Calculated properties

formula  space group  system  method  remark  result  expt.
rhombohedral NiAl (nickel monoaluminide)  R-3m, #166  initially CuPt-type  r2SCAN  -  volume per atom 12.2 A^3/atom  NiAl (Pm-3m): volume 11.96 Å³/atom (diffraction)
MoTeSe  R3m  +1% biaxial strain in the (0001) plane  MACE-MPA-0+D3(BJ) (machine-learned potential)  -  E_strained − E_unstrained 1.953 meV per atom; mean in-plane stress (negative in compression) 1.410 GPa  -
NbMn2Al  Fm-3m  -0.5% biaxial strain in the (001) plane  PBE  -  volume per atom 13.4 A^3/atom  -
tetragonal Al3NiRhIr  P4mm, #99  -  r2SCAN  -  E_form -0.97 eV per atom  -
InScSe3  -  2D sheet  MACE-MPA-0 (machine-learned potential)  without LO-TO splitting  highest optical phonon frequency at Γ 263 1/cm  -
ZnSeCl  P21/m  on the lattice of ZnSCl  r2SCAN+D3(BJ)  -  mean nearest-neighbour distance 2.395 Å; avg. NN distance at the Se site (4 neighbors) 2.419 Å  -
GaBP2  R3m  +0.5% uniaxial strain along [0001]  PBEsol  -  cell parameter a 3.506 Å; lattice constant c 17.67 Å; mass per unit volume 3.774 g/cm³; mean nearest-neighbour distance 2.071 Å; shortest center-to-vertex distance in the B coordination polyhedron 1.962 Å; longest center-to-vertex distance in the B coordination polyhedron 2.113 Å  -
ZnInAlO4  Imma  -  r2SCAN  -  mass per unit volume 5.816 g/cm³; mean nearest-neighbour distance 1.970 Å; cell parameter a 5.903 Å; length of lattice vector b 6.120 Å; lattice constant c 8.571 Å; avg. NN distance at the In site (6 neighbors) 2.137 Å  -